Simulation summary

Q: What does AM05 give for beta-BaCu$_2$S$_2$ ((001)-plane biaxial strain: +2%)?
A: The volume is 19.0 Å^3/atom.
Measurements on unstrained BaCu2S2 (Pnma) find a volume of 19.51 Å³/atom (diffraction).

Q: What does PBE give for cubic Ca$_3$NSb in Pm-3m?
A: The volume is 23.0 Å^3/atom.
In experiments on it, the volume is 22.87 Å³/atom (diffraction).

Task: estimate the r2SCAN result for δ-Al$_3$Ni$_2$ (at a pressure of 2 GPa).
Answer: volume 13.3 Å^3/atom

Task: estimate the PET-OMat-S (machine-learned potential) result for AuIn2 in Fm-3m (+1.6% biaxial strain in the (001) plane).
Answer: volume 24.9 Å^3/atom
Experiment gives unstrained AuIn2 (Fm-3m) a volume of 22.91 Å³/atom (diffraction).

Q: What does PBEsol give for rock-salt LiCl in Fm-3m?
A: The volume is 16.2 Å^3/atom.
As measured, it has a volume of 17.00 Å³/atom (diffraction).

Task: estimate the PET-OMAD-S (machine-learned potential) result for cubic LiAu$_3$ in Pm-3m.
Answer: volume 15.8 Å^3/atom
Measurements on LiAu3 (Pm-3m) find a volume of 15.68 Å³/atom (diffraction).

Task: estimate the LDA result for tetragonal Mn$_2$B in I4/mcm.
Answer: volume 8.3 Å^3/atom
As measured, it has a volume of 9.29 Å³/atom (diffraction).

Q: What does PET-OMAD-S (machine-learned potential) give for rhombohedral In$_2$PSb in R3m?
A: The volume is 29.8 Å^3/atom.